First-principles data

1. LiCaAlP2 in No. 10: DFT-r2SCAN calculated density 2.34 g/cm3, E_compound − E_competing phases -29 meV per atom, cohesion energy 3.90 eV/atom
2. GeSb(PO4)3 in No. 148, (01-12)-oriented surface: DFT-r2SCAN ionization potential 8.72 eV
3. YNiZn11 in No. 12, (11-1)-oriented surface, without spin polarization: DFT-r2SCAN surface formation energy 1.21 J/m2
4. CaC4 in No. 63: DFT-r2SCAN average volume per atom 11.9 Å³/atom
5. In3Te2 in R-3m: r²SCAN+rVV10 magnetic moment 0.00 μ_B/atom
6. TlCl3 in No. 58: r²SCAN+rVV10 magnetic moment 0.00 μ_B/atom
7. TlBa6TiRu4O18 in No. 164: r²SCAN+rVV10 theoretical energy band gap 0.00 eV
8. Hf2Ti9SbO24 in No. 3: DFT-HSE06 calculated density 5.60 g/cm3, E_compound − E_competing phases 50 meV per atom
9. MgBeAlF7 in No. 64: r²SCAN+U, scaled to measurement Mn²⁺ emission energy (r2SCAN+U) 2.19 eV
10. Er2Pd6Be in No. 225: DFT-r2SCAN (remark: 4f levels left out) theoretical energy band gap 0.00 eV
11. Mn2FeN3 in No. 194: DFT-r2SCAN ΔE_f -0.40 eV/atom
12. NaY11Zr3TcO24 in No. 1: r²SCANh ΔE_f -3.58 eV/atom
13. BaIn2SiSe2S4 in No. 144: HSE06+D3 theoretical smallest valence-to-conduction band separation at the same k-point 3.02 eV, theoretical E_g (with SOC) 3.00 eV, calculated density 4.51 g/cm3, E_compound − E_competing phases 21 meV per atom
14. Gd4VO4Se4 in C2/m: DFT-r2SCAN ΔE_f -2.77 eV/atom
15. In2AlAs3 in No. 31: r²SCAN+rVV10 shear elastic modulus 33 GPa, modulus of elasticity in tension 85 GPa
16. Sb7Te in No. 166, (01-15)-oriented surface: r²SCAN+rVV10 vacuum work function 4.43 eV
17. Cu2ZnSnTeSe3 in No. 8: r²SCAN+rVV10 ΔE_f -0.39 eV/atom
18. PKU-5 (Al4B6O15): HSE06's gap, shifted by Allen-Heine-Cardona theory (r²SCAN) and a learned potential's expansion (of a structure that only it relaxed) band gap energy E_g at T = 300 K (phonons calculated with r2SCAN) 6.73 eV
19. MgNi14In4SbN4 in No. 11: revTPSS theoretical energy band gap 0.00 eV
20. Hf2N in No. 141, Cu in dilute solid solution: DFT-r2SCAN dissolution energy of copper 2.53 eV, Cu dissolution enthalpy under solute-saturated conditions 3.07 eV, ΔV per Cu atom -2.9 Å³, heat of solution at saturation minus that from the element 0.54 eV
21. Li2HgSnTe4 in I-4, interstitial H: r²SCAN, against HSE06's band edges donor level below the CBM 0.61 eV, acceptor CTL w.r.t. VBM 1.13 eV, deepest defect energy level (above the VBM or below the CBM, whichever is closer) 0.61 eV, H⁺ interstitial formation energy at the valence band edge 0.69 eV
22. BaLa3GeN2 in No. 63: DFT-r2SCAN (remark: the magnetic order is undecided) magnetic moment 0.15 μ_B/atom
23. Na2(BH4)Cl in No. 164: r²SCAN+rVV10 magnetic moment 0.00 μ_B/atom
24. ThHfO4 in No. 15, (010)-oriented surface: DFT-r2SCAN surface formation energy 1.09 J/m2
25. LaMg2PN4 in No. 121: an estimate of Ce³⁺'s light (r²SCAN+U ΔSCF and a learned potential's force constants, scaled to measurement) est. Ce(III) 5d-to-4f transition energy in emission 2.28 eV
26. Mg11(CN2)9(OH)2Cl2 in No. 164: r²SCAN+rVV10 calculated density 2.46 g/cm3, E_compound − E_competing phases 35 meV per atom, cohesion energy 5.29 eV/atom
27. Sr2SnSe3 in No. 12: r²SCAN+rVV10 incompressibility 49 GPa
28. CdZn2Sn3N6 in I-4, (110) surface: r²SCAN+rVV10 surface formation energy 1.81 J/m2
29. AlTaO4 in No. 12: r²SCANh theoretical energy band gap 5.58 eV
30. BaPt5 in No. 191, (20-21)-oriented surface: DFT-r2SCAN surface formation energy 1.46 J/m2
31. Li5Al3Se6I2 in I-43m: r²SCAN+rVV10 magnetic moment 0.00 μ_B/atom
32. HgZr4N3 in No. 160: DFT-r2SCAN shear elastic modulus 102 GPa, modulus of elasticity in tension 258 GPa